Simulation summary

B19 TiAu martensite, -1.5% uniaxial strain along [010]; r2SCAN; longest distance from Au to its first shell of neighbours: 2.939 Å; mean transverse strain: 0.506 %
monoclinic ZrW2MoC4 (space group C2/m); MACE-MPA-0 (machine-learned potential); volume: 11.1 Å³ per atom
Gd2Ni8SnGe (space group Immm); r2SCAN; computed band gap: 0.00 eV
tetragonal Pd4Al (space group I4/m); r2SCAN; density of states within about 0.2 eV of the Fermi level: 0.517 states/eV per atom
α-quartz GeO2 (space group P3121); MS2; computed band gap: 3.97 eV [measured: band gap = 6.6 eV (hexagonal, quartz type)]
orthorhombic La3LuPt4Sn2 (space group Amm2); PET-OMat-S (machine-learned potential); bulk modulus: 88 GPa
trigonal BaNiO2 (space group P3_121); rigid-ion Morse (force field); volume: 17.3 Å³ per atom [measured: BaNiO2 (Cmcm): volume = 15.66 Å³/atom (diffraction)]
PbMgS2 (space group I-42d); PBEsol; mean electron effective mass: 0.48 electron masses
hexagonal Zr4PbC2Se (space group P-6m2); HSE06; volume: 17.3 Å³ per atom
trigonal SiC (silicon carbide) (space group P3m1); SCAN0; computed smallest direct gap: 4.923 eV; median energy of the optical transitions: 9.724 eV [measured: SiC (cubic, F-43m): smallest direct gap = 6.0 eV (300 K)]
Mg3CdF8 (space group Cmmm); HSE06@PBE; computed smallest direct gap: 7.467 eV
orthorhombic Bi2O2Se (bismuth oxyselenide) (space group Immm), on the lattice of Bi2O2S; r2SCAN (remark: doubtful: a control may not isolate what it is meant to, or may not be quite as described); onset of strong absorption (10 per μm): 2.021 eV; reflectance at 589 nm: 37.37 %; refractive index at 589 nm: 4.048; extinction coefficient at 589 nm: 0.608; refractive index at 193 nm: 1.220; extinction coefficient at 193 nm: 2.342
tetragonal LuInSn2 (space group P4/nmm), +1.5% shear strain between [110] and [001]; HSEsol; computed band gap: 0.00 eV
Zr4PdPtNi2Si4 (space group Pm); HSE06; formation energy: -0.98 eV per atom
trigonal CoCu2 (space group P-3m1), -3% biaxial strain in the (0001) plane; PBEsol; strain normal to the (0001) plane: 1.964 %
cubic inverse perovskite Ca3GeO, at 2 GPa; r2SCAN; onset of strong absorption (10 per μm): 1.107 eV; reflectance at 589 nm: 33.98 %; refractive index at 589 nm: 3.269; extinction coefficient at 589 nm: 1.257; refractive index at 193 nm: 1.093; extinction coefficient at 193 nm: 1.516
monoclinic La4CuO7 (space group C2/m), at 5 GPa; r2SCAN; volume: 14.6 Å³ per atom
tetragonal Cu2BiScSe4 (space group I-42m); MACE-MPA-0 (machine-learned potential); lowest optical phonon at the zone centre (negative if imaginary): 10.54 cm⁻¹
monoclinic CoSe2 (cobalt diselenide) (space group C2/m); PET-OMat-S (machine-learned potential); volume: 17.4 Å³ per atom [measured: CoSe2 (Pa-3): volume = 16.76 Å³/atom (diffraction)]
cubic TaW2 (space group Fd-3m); rMS-RPBEl; volume: 17.2 Å³ per atom
monoclinic PdInF6 (space group P2_1/c); PBEsol+DMFT; largest lasting moment of a d shell in the paramagnet: 0.594 μB; largest instantaneous moment of a d shell: 1.218 μB; mass enhancement of the quasiparticles: 2.212
tetragonal ScFe2Ga4 (space group I4/mmm), at 8 GPa; SCAN+rVV10; density of states within about 0.2 eV of the Fermi level: 0.421 states/eV per atom; spin polarisation near the Fermi level: -20.77 %; largest spin moment on one atom: 2.223 μB
tetragonal Pb2CaNSb (space group P4/mmm); WC+SOC; computed band gap: 0.00 eV
tetragonal ZrTi2Si3 (space group I4/mmm); PBEsol; formation energy: -0.45 eV per atom
Ga2Sb4P5As (space group P3m1); PET-OMAD-S (machine-learned potential); formation energy: 0.09 eV per atom
rhombohedral Na2TaBiO6 (space group R3); SOGGA (remark: doubtful: it includes the strain energy of another functional's geometry); formation energy: -1.89 eV per atom
trigonal Mg2PbH6 (space group P-31m); r2SCAN; formation energy: 0.00 eV per atom
tetragonal La2Pd4GaAl3 (space group P-4m2), -3.6% uniaxial strain along [001], other dimensions held; vdW-DF; computed band gap: 0.00 eV
rhombohedral In6AlAs6P (space group R3m), -2% biaxial strain in the (0001) plane; PBEsol; volume: 26.3 Å³ per atom
triclinic MnPbF6 (space group P-1), on the lattice of MnSnF6; HSE06 (remark: doubtful); mean electron effective mass: 1.25 electron masses
monoclinic C10H6B2F4N4 (space group C2/m), at 4 GPa; rMS-RPBEl (remark: doubtful); hole mass (harmonic mean over directions): 4.133 m_e
tetragonal MgCdY6Sn4 (space group P4/mmm); HSE12; density of states within about 0.4 eV of the Fermi level: 0.517 states/eV per atom